Simulation summary

Formula  Space group  Case  Theory  Remark  Result  observed
hexagonal titanium diboride  -  -  GGA-PBEsol  -  density 4.592 g/cm³; mean distance to the nearest neighbour 1.949 Å; lattice constant a 3.018 Å; lattice constant c 3.185 Å; mean distance from the Ti site to its 12 nearest neighbours 2.361 Å  density = 4.4 g/cm³ (hexagonal), a = 3.028 Å (hexagonal)
HfRuPtSi₂  I4̄m2, #119  -  r²SCAN  -  resistivity times mean free path, ρλ (in the basal plane) 16.71 10⁻¹⁶ Ω m²; resistivity times mean free path, ρλ (along c) 9.686 10⁻¹⁶ Ω m²; Poisson's ratio (Hill average) 0.303; longitudinal speed of sound in a polycrystal 5.464 km/s; transverse speed of sound in a polycrystal 2.903 km/s; elastic Debye temperature 388.3 K  -
HfSiC₂  P3m1, #156  -  GGA-PBEsol  -  lattice constant a 3.357 Å; lattice constant c 5.312 Å; density 7.387 g/cm³; mean distance to the nearest neighbour 1.945 Å; shortest distance from C to its first shell of neighbours 1.852 Å; longest distance from C to its first shell of neighbours 2.224 Å  -
wurtzite boron phosphide  -  +3% axial strain in the [0001] direction  GFN1-xTB (tight binding)  -  volume 12.3 Å³/atom  unstrained BP (F-43m): volume = 11.77 Å³/atom (diffraction)
TaNb  Pm-3m  -  PW91  without LO-TO splitting  top optical phonon 186 cm-1  -
β-tin  -  +4.5% biaxial strain parallel to (001)  DFT-LDA  -  computed band gap 0.00 eV  unstrained Sn (I41/amd): band gap = 0 eV (a metal, no gap)
TiSiC₂  P4̄m2, #115  -2% biaxial strain parallel to (110)  GGA-PBEsol  -  strain normal to the (110) plane 2.405 %  -
AlB₂N₂P  I4̄m2, #119  -  r²SCAN+rVV10  -  hole mass (harmonic mean over directions) 0.390 m_e  -